First-principles data

Compound & Space group & System & Functional & Remark & Result & expt. \\
\hline
α-Li2O & - & biaxially strained by -1.2% in the (111) plane & PBEsol & doubtful & average κ_L at 300 K 23.71 W/(m K); phonon thermal conductivity perpendicular to the c-axis at 300 K 24.47 W/(m K); lattice contribution to the c-axis thermal conductivity at 300 K 22.20 W/(m K); average lattice thermal conductivity of the isotopically pure crystal at 300 K 24.59 W/(m K) & - \\
frankdicksonite (BaF2) & - & under an applied pressure of 8 GPa & PET-OMAD-S+D3(BJ) (machine-learned potential) & - & average κ_L at 300 K 19.12 W/(m K); average lattice thermal conductivity of the isotopically pure crystal at 300 K 19.28 W/(m K) & BaF2 (fluorite, Fm-3m) at ambient pressure: thermal conductivity = 0.12 W/(cm K), or 12 W/(m K) (single crystal, 273 K) \\
N2OSi2 & Cmc21 & - & PET-MAD-S 1.6 (machine-learned potential) & - & average κ_L at 300 K 80.81 W/(m K); average lattice thermal conductivity of the isotopically pure crystal at 300 K 82.16 W/(m K) & - \\
3C-AlN & - & - & PET-OMat-S+D3(BJ) (machine-learned potential) & - & average κ_L at 300 K 320.8 W/(m K); average lattice thermal conductivity of the isotopically pure crystal at 300 K 321.4 W/(m K) & AlN (wurtzite, P63mc): thermal conductivity = 2.85 W/(cm K) (300 K, highest measured value) \\
rocksalt MgS & Fm-3m & - & PBEsol & - & average κ_L at 300 K 18.70 W/(m K); average lattice thermal conductivity of the isotopically pure crystal at 300 K 19.73 W/(m K) & - \\
normal spinel Al2MgO4 & - & - & PET-OMAD-S (machine-learned potential) & - & average κ_L at 300 K 30.20 W/(m K); average lattice thermal conductivity of the isotopically pure crystal at 300 K 30.59 W/(m K) & thermal conductivity = 14.6 W/(m K) (spinel, 300 K) \\
zincblende CdTe & - & under an applied pressure of 1 GPa & PET-MAD-S 1.6+D3(BJ) (machine-learned potential) & - & average κ_L at 300 K 4.663 W/(m K); average lattice thermal conductivity of the isotopically pure crystal at 300 K 4.756 W/(m K) & CdTe (F-43m) at ambient pressure: thermal conductivity = 7.5 W/(m K) (300 K) \\
vacancy-ordered double perovskite Cl6Cs2Sn & - & under an applied pressure of 3 GPa & PET-OMAD-S (machine-learned potential) & - & average κ_L at 300 K 1.023 W/(m K); average lattice thermal conductivity of the isotopically pure crystal at 300 K 1.029 W/(m K) & - \\
antifluorite Li2Te & Fm-3m & - & PET-MAD-S 1.6 (machine-learned potential) & - & average κ_L at 300 K 8.734 W/(m K); average lattice thermal conductivity of the isotopically pure crystal at 300 K 9.516 W/(m K) & - \\
greenockite (CdS) & - & biaxially strained by +1.5% in the (0001) plane & PET-OMat-S (machine-learned potential) & - & average κ_L at 300 K 14.84 W/(m K); phonon thermal conductivity perpendicular to the c-axis at 300 K 14.63 W/(m K); lattice contribution to the c-axis thermal conductivity at 300 K 15.23 W/(m K); average lattice thermal conductivity of the isotopically pure crystal at 300 K 15.43 W/(m K) & unstrained CdS (P63mc): thermal conductivity = 20 W/(m K) (300 K, approximate); unstrained CdS (greenockite, P63mc): thermal conductivity = 14 W/(m K) (in the basal plane); unstrained CdS (wurtzite, P63mc): thermal conductivity = 0.2 W/(cm K) (along c) \\
NiP4Si3 & I-42m & - & PET-OMat-S+D3(BJ) (machine-learned potential) & - & average κ_L at 300 K 36.65 W/(m K); phonon thermal conductivity perpendicular to the c-axis at 300 K 37.69 W/(m K); lattice contribution to the c-axis thermal conductivity at 300 K 34.55 W/(m K); average lattice thermal conductivity of the isotopically pure crystal at 300 K 37.75 W/(m K) & thermal conductivity = 10 W/(m K) (polycrystal, 300 K, PPMS thermal transport option) \\
sphalerite (SZn) & - & +1% axial strain in the [111] direction & PET-MAD-S 1.6 (machine-learned potential) & - & average κ_L at 300 K 40.82 W/(m K); phonon thermal conductivity perpendicular to the c-axis at 300 K 42.16 W/(m K); lattice contribution to the c-axis thermal conductivity at 300 K 38.13 W/(m K); average lattice thermal conductivity of the isotopically pure crystal at 300 K 46.09 W/(m K) & unstrained SZn (F-43m): thermal conductivity = 27 W/(m K) (300 K); unstrained SZn (cubic, F-43m): thermal conductivity = 0.27 W/(cm K) (300 K) \\
cubic BaCl2 & Fm-3m & under an applied pressure of 4 GPa & PET-MAD-S 1.6 (machine-learned potential) & - & average κ_L at 300 K 6.931 W/(m K); average lattice thermal conductivity of the isotopically pure crystal at 300 K 7.056 W/(m K) & - \\
zincite (OZn) & - & - & PET-MAD-S 1.6 (machine-learned potential) & - & average κ_L at 300 K 55.37 W/(m K); phonon thermal conductivity perpendicular to the c-axis at 300 K 50.81 W/(m K); lattice contribution to the c-axis thermal conductivity at 300 K 64.49 W/(m K); average lattice thermal conductivity of the isotopically pure crystal at 300 K 62.19 W/(m K) & thermal conductivity = 60 W/(m K) (300 K), thermal conductivity = 60 W/(m K) (wurtzite, in the basal plane), thermal conductivity = 54 W/(m K) (single crystal, along c, 300 K) \\
rock-salt SrS & Fm-3m & -1.2% uniaxial strain along [111] & PET-MAD-S 1.6+D3(BJ) (machine-learned potential) & - & average κ_L at 300 K 14.40 W/(m K); phonon thermal conductivity perpendicular to the c-axis at 300 K 14.52 W/(m K); lattice contribution to the c-axis thermal conductivity at 300 K 14.16 W/(m K); average lattice thermal conductivity of the isotopically pure crystal at 300 K 14.53 W/(m K) & - \\
wurtzite CdSe & - & biaxially strained by -1% in the (0001) plane & PET-OMat-S (machine-learned potential) & - & average κ_L at 300 K 8.250 W/(m K); phonon thermal conductivity perpendicular to the c-axis at 300 K 7.546 W/(m K); lattice contribution to the c-axis thermal conductivity at 300 K 9.657 W/(m K); average lattice thermal conductivity of the isotopically pure crystal at 300 K 8.441 W/(m K) & unstrained CdSe (P63mc): thermal conductivity = 0.063 W/(cm K), or 6.3 W/(m K) (300 K); unstrained CdSe (hexagonal, point group 6mm, P63mc): thermal conductivity = 6.2 W/(m K) (single crystal, in the basal plane, 293 K), thermal conductivity = 6.9 W/(m K) (single crystal, along c, 293 K) \\